1. monoclinic CoMg3O4 (space group Pm, No. 6): rigid-ion Morse (force field) Debye temperature (elastic) 436.6 K
2. tetragonal tantalum disilicide (space group I4/mmm, No. 139): DFT (PBE) Debye temperature (elastic) 533.1 K; vs experiment: TaSi2 (P6422): Debye temperature = 552 K (from elastic constants by resonant ultrasound spectroscopy)
3. trigonal CV2 (space group P-3m1, No. 164): DFT (PBEsol) Debye temperature (elastic) 596.9 K; vs experiment: CV2 (phase not stated): Debye temperature = 490 K (calorimetric, low-temperature specific heat)
4. B11 ZrAg (space group P4/nmm, No. 129): DFT (r2SCAN) Debye temperature (elastic) 305.1 K
5. GaAl4As5 (space group R3m): GFN1-xTB (tight binding) Debye temperature (elastic) 309.6 K
6. CaMnSe2 (space group I41/amd): DFT (PBE) Debye temperature (elastic) 299.6 K
7. wurtzite AlN (space group P63mc): AM05 Debye temperature (elastic) 916.9 K; vs experiment: Debye temperature = 950 K (hexagonal, from elastic constants, from polycrystalline elastic constants)
8. ZnSiN2 (space group R-3m): PBE+D3 Debye temperature (elastic) 739.5 K
9. Sr2HfTiO6 (space group Amm2): DFT (PBEsol) Debye temperature (elastic) 514.0 K
10. CuPt-type In0.5Ga0.5As: DFT (PBE) (remark: doubtful) Debye temperature (elastic) 265.6 K
11. orthorhombic SrPbIr2O6 (space group Pmn2_1, No. 31): SevenNet-l3i5 (machine-learned potential) Debye temperature (elastic) 328.9 K
12. rhombohedral Mg2TiSiO6 (space group R3, No. 146): DFT (PBEsol) Debye temperature (elastic) 799.9 K
13. cubic Fe3RhN (space group Pm-3m, No. 221): DFT (PBEsol) Debye temperature (elastic) 509.0 K
14. trigonal PdNi2 (space group P-3m1, No. 164): DFT (PBEsol) Debye temperature (elastic) 425.7 K
15. GeCuPF (space group P4/mmm), on the lattice of SnCuPF: DFT (PBE) Debye temperature (elastic) 291.0 K
16. tetragonal In2AlP2As (space group I-4m2, No. 119): DFT (PBEsol) Debye temperature (elastic) 313.4 K
17. fcc Fe (space group Fm-3m): DFT (PBE) (remark: not the ground state) Debye temperature (elastic) 597.2 K; vs experiment: Fe (Im-3m): Debye temperature = 453 K (calorimetric, heat capacity Debye fit)
18. CsCl-type iron monoaluminide: DFT-LDA Debye temperature (elastic) 651.1 K
19. orthorhombic InGaSbAs (space group I2_12_12_1, No. 24): DFT (PBE) Debye temperature (elastic) 237.9 K
20. platinum: DFT (PBEsol) Debye temperature (elastic) 237.8 K; vs experiment: Debye temperature = 240 K (low-temperature value)
21. inverse spinel magnesium gallium oxide (space group Imma, No. 74): DFT (r2SCAN) Debye temperature (elastic) 667.9 K
22. orthorhombic BaSnZr2O6 (space group Pmm2, No. 25): DFT (PBEsol) Debye temperature (elastic) 445.5 K
23. tetragonal LiCu2Zn (space group P4/mmm, No. 123): DFT (PBE) Debye temperature (elastic) 330.1 K
24. monoclinic Ge2SnN4 (space group Cc, No. 9): PET-OMat-S (machine-learned potential) Debye temperature (elastic) 497.9 K
25. trigonal Hf2N2Se (space group P-3m1, No. 164): DFT (r2SCAN) Debye temperature (elastic) 397.1 K
26. anti-CdI2-type tungsten semicarbide: PET-OMAD-S (machine-learned potential) Debye temperature (elastic) 374.9 K; vs experiment: W2C (phase not stated): Debye temperature = 330 K
27. CuAu-ordered In0.5Ga0.5P (space group P-4m2, No. 115): DFT (PBEsol) Debye temperature (elastic) 350.2 K
28. Ni (space group Fm-3m): DFT-LDA Debye temperature (elastic) 539.1 K; vs experiment: Debye temperature = 450 K (fcc)
29. monoclinic In2Al2P3Sb (space group Pm, No. 6): DFT-LDA Debye temperature (elastic) 322.8 K
30. tetragonal Ca2ZrTiO6 (space group P4mm, No. 99): rigid-ion Morse (force field) (remark: doubtful: it relaxed to a cell whose proportions differ from the given one's by over 8%) Debye temperature (elastic) 635.9 K
31. NiZnSn2 (space group P-3m1): DFT (r2SCAN) Debye temperature (elastic) 279.6 K
32. orthorhombic In2GaAs3 (space group Imm2, No. 44): DFT (PBEsol) Debye temperature (elastic) 263.1 K